Ge₂Si₅Sn₅ (space group Pmm2, no. 25), As substituting for Si (AsSi) (site 4 of 5), substitution level 1/10
functional: PET-MAD-S 1.6 (machine-learned potential)
substitution energy: 0.01 eV

TiSi (titanium monosilicide) (space group Cmmm, no. 65)
functional: DFT-r2SCAN
volume: 14.4 Å³/atom

WSeS (tungsten sulfoselenide) (space group C2/m, no. 12), isolated sheet, 2 monolayers
functional: DFT (LDA)
ionization potential: 5.34 eV

ordered Ta₀.₈Nb₀.₂N (space group P-6m2, no. 187), Mo substituting for Nb (MoNb), substitution level 1/4
functional: DFT-PBEsol
substitution energy: 1.51 eV

rocksalt yttrium nitride(110) surface, 5.1 Å thick layer
functional: DFT-PBE
remark: doubtful: it includes the strain energy of another functional's geometry
surface energy: 2.50 J/m2

LuScSbBi (space group R3m), (11-20) surface, 4.3 Å film
functional: WC
electron affinity: 3.82 eV

Al2AsSb (space group P1)
functional: DFT-PBEsol
lattice constant a: 4.188 Å
lattice constant b: 7.245 Å
lattice constant c: 11.07 Å

ordered Cd₀.₅Zn₀.₅Te (space group P1, no. 1), Al substituting for Zn (AlZn) (site 2 of 2), substitution level 1/8
functional: DFT-r2SCAN
remark: doubtful
substitution energy: 1.25 eV

MgSiN₂ (magnesium silicon nitride) (space group P3m1, no. 156), (11-20) facet, 4.7 Å thick layer
functional: DFT (LDA)
calculated smallest direct gap: 1.515 eV
measured: MgSiN2 (Pna21): smallest direct gap = 6.35 eV (film, optical transmittance)

CdZnO2 (space group P3m1), neutral Cd vacancy (site 2 of 3), 36-atom cell
functional: DFT-PBEsol
remark: doubtful: the moment doesn't fit the electron count, so bands are partly filled on this k-mesh
net spin moment of the cell: 1.225 μB
largest spin moment on one atom: 0.311 μB

PbTe (lead telluride) (space group P6₃/mmc, no. 194)
functional: DFT-HSE06
calculated smallest direct gap: 0.525 eV
measured: PbTe (rocksalt, Fm-3m): smallest direct gap = 0.32 eV (300 K)

Ca₂N (dicalcium nitride) (space group R-3m, no. 166), (11-20) facet, 7.1 Å thick layer
functional: DFT-r2SCAN
mean distance to the nearest neighbour: 2.239 Å
distance between the film's outermost nuclei: 5.405 Å
shortest distance between two atoms: 2.190 Å

ordered YAl₀.₅Ga₀.₅O₃ (space group R-3, no. 148)
functional: DFT-r2SCAN
electron effective mass: 0.58 m_e

MgSb₂(010) surface (space group P2₁/m, no. 11), 6.1 Å thick layer
functional: DFT-PBEsol
mean distance to the nearest neighbour: 2.874 Å
distance between the film's outermost nuclei: 4.432 Å
shortest distance between two atoms: 2.828 Å

wurtzite boron phosphide(10-10) surface (space group P6₃mc, no. 186), 5.5 Å thick layer
functional: DFT-PBEsol
electron affinity: 4.59 eV

AlBSb₂(11-20) surface (space group R3m, no. 160), 8.1 Å thick layer
functional: DFT-PBE
surface energy: 0.43 J/m2